Calculated properties

At the PET-MAD-S 1.6 (machine-learned potential) level, RbKNaP in P6_3mc shows an isotropic shear modulus μ (Hill approximation) of 10.22 GPa, a Hill Young's modulus E_H of 25.25 GPa, a second-order elastic constant C11 of 35.30 GPa, a second-order elastic constant C12 of 11.22 GPa, a second-order elastic constant C13 of 9.90 GPa and a second-order elastic constant C33 of 18.14 GPa.
At the PET-OMat-S (machine-learned potential) level, Zr3As in I-4 shows an E_form of -0.72 eV per atom.
At the MACE-MPA-0 (machine-learned potential) level, Ag2AuSbTe4 in I-42m shows a bulk modulus B of 36 GPa.
At the HSE06 level, spinel CdAl2O4 (4 GPa) shows an electron band mass of 0.34 mₑ.
At the r2SCAN+D4 level, Ag5PS4Cl2 in Amm2 shows a computed bandgap energy of 1.89 eV. Experiment gives Ag5PS4Cl2 (Amm2) an optical gap of 2.71 eV (at room temperature, by diffuse reflectance).
At the TM level, Ca4RuO6 in R-3c (uniaxially strained by -2.4% along [0001]) shows a magnetic moment per atom of 0.18 μ_B/atom.
At the LAK level, Ca4PbBi2O2 in Pmm2 shows a directional harmonic mean hole mass ⟨1/m_h*⟩⁻¹ of 0.176 mₑ.
At the vdW-DF level, C11H20N2O3 in P1 (remark: doubtful) shows an electron band mass of 9.33 mₑ.